* YCu2O4 [C2/c]: PBEsol+DMFT (remark: doubtful: the cells may differ in a second way, such as a distortion that only some of them made, so their differences needn't come from the stated change) max. long-lived d moment (PM state) 0.329 Bohr magnetons, maximum short-time (τ = 0) d-shell moment 0.864 Bohr magnetons
* 24R-SiC [R3m]: DD-r²SCANH theoretical maximum bandgap in the neighbourhood of the Fermi energy 2.976 eV, theoretical energy of the lowest unoccupied state relative to the highest occupied state 2.976 eV; vs experiment: band gap = 2.73 eV (24-layer polytype, the lowest indirect exciton gap, at an unstated temperature)
* Nb8In [I4/mmm], (100) surface, 9.8 Å film: r²SCAN average nearest-neighbor distance 2.738 Å, geometric slab thickness excluding atomic radii 8.176 Å, closest atom–atom distance 2.628 Å
* LaPdGa [P-6m2], Pd_i^{0} center, 36-atom cell: PBEsol D(E) averaged from about 0.4 eV below to about 0.4 eV above EF 0.727 states/eV per atom
* Mg4In5Ga(100) [P-1], 10.2 Å film: r²SCAN+D3(BJ)-ATM E_surf 0.71 J m-2
* Sn3Ge2Si3 [Pmm2], Sn_Ge^{0} center (site 1 of 2), 32-atom cell, from the pure elements: HSE06 (remark: doubtful: it includes the strain energy of another functional's geometry) formation enthalpy 0.03 eV
* β-CuCNS [R3m], In_Cu center, 1 in 8: r²SCAN+SOC energy of substitution 0.82 eV
* La3YSb3Bi [Immm]: r²SCAN theoretical density 6.516 g/cm3, average nearest-neighbor distance 3.213 Å, lattice constant a 6.505 Å, unit cell dimension b 6.510 Å, lattice constant c 12.99 Å, average nearest-neighbor distance around La (CN = 6) 3.261 Å
* Sr2Sb2Te(100) [I4/mmm], 6.4 Å film: r²SCAN+SOC (remark: doubtful) D(E) averaged from about 0.2 eV below to about 0.2 eV above EF 0.490 states/eV per atom
* HgSbAs(11-20) [P3m1], 9.9 Å film: BEEF-vdW theoretical E_gap 0.52 eV
* Cs2AgVS4(010) [Fddd], 17.4 Å film: HSE06 theoretical Eg (direct) 2.011 eV
* Y2Pd2Au(100) [P4/mbm], 3.7 Å film: HSE06 (remark: doubtful: it includes the strain energy of another functional's geometry) E_surf 1.31 J m-2
* Hf3Ti4N7 [I4mm], C_N center (site 1 of 7), 14.3% C: HSE12s D(E) averaged from about 0.4 eV below to about 0.4 eV above EF 0.273 states/eV per atom
* monoclinic GdNbO4, Pt_Nb center, 1 in 4: PBEsol lattice constant a 6.947 Å, unit cell dimension b 10.94 Å, lattice constant c 5.067 Å, average nearest-neighbor distance at the 4-coordinate dopant site 1.948 Å, volumetric strain based on volume per atom -0.401 %
* C15 TaCo2 [Fd-3m], Ti substituting for Co, 1 in 16: PBEsol energy of substitution -0.13 eV
* Al3In5P2Sb6 [Pm]: PET-OMat-S (machine-learned potential) formation energy per atom -0.13 eV atom⁻¹
* Ca2Pd3AgAs4 [P-4m2], neutral Ag interstitial, 40-atom cell: r²SCAN maximum atomic displacement in the host lattice 0.756 Å
* K2B2Se7 [P-1], neutral Se interstitial, 44-atom cell, from the pure elements: MACE-MPA-0 (machine-learned potential) formation enthalpy 0.87 eV
* NbW4Mo [P3m1]: HSE06 D(E) averaged from about 0.4 eV below to about 0.4 eV above EF 0.345 states/eV per atom
* Zn8S4Se3Te [P3m1], v_S^{0} center (site 3 of 4), 48-atom cell, from the pure elements: PBEsol formation enthalpy 3.77 eV
* MoP [P-6m2], F_P center, 25% F: r²SCAN D(E) averaged from about 0.4 eV below to about 0.4 eV above EF 0.486 states/eV per atom
* InGaAl3Sb5(11-20) [R3m], 6.6 Å film: r²SCAN E_surf 0.59 J m-2
* TiIr2In(110) [P4/mmm], 8.4 Å film: PBEsol work function 4.58 eV
* TiPdAu [I4mm]: LDA theoretical E_gap 0.00 eV
* YSc2Pd3(110) [P4/mmm], 9.4 Å film: r²SCAN+D3(BJ) D(E) averaged from about 0.2 eV below to about 0.2 eV above EF 0.550 states/eV per atom
* CaIr2RhAl4 [R-3m]: r²SCAN D(E) averaged from about 0.2 eV below to about 0.2 eV above EF 0.170 states/eV per atom
* Ba3ScPb2O9 [P-3m1], v_Pb^{0} center, 30-atom cell, from the pure elements: SG4 (remark: doubtful: the cell, or its vacuum, may be too small for this result) formation enthalpy 8.61 eV
* ScZr2In3(010) [Cmmm], 13.3 Å film: HSE06 D(E) averaged from about 0.2 eV below to about 0.2 eV above EF 0.870 states/eV per atom
* Sc3Pt7Si4 [P-1], v_Pt^{0} center (next to 5 Pt, 4 Sc and 3 Si), 28-atom cell, from the pure elements: PBEsol formation enthalpy 2.17 eV
* α-cristobalite SiO2 [P41212], (101) surface, 8.2 Å film: HISS E_vac − E_VBM 10.68 eV; vs experiment: SiO2 (amorphous): ionisation energy = 9.4 eV
* LaAgF4(101) [P4/mmm], 13.2 Å film: r²SCAN E_surf 0.43 J m-2
* YTe2 [P4/nmm], (100) surface, 19.7 Å film: PET-OMAD-S (machine-learned potential) E_surf 0.46 J m-2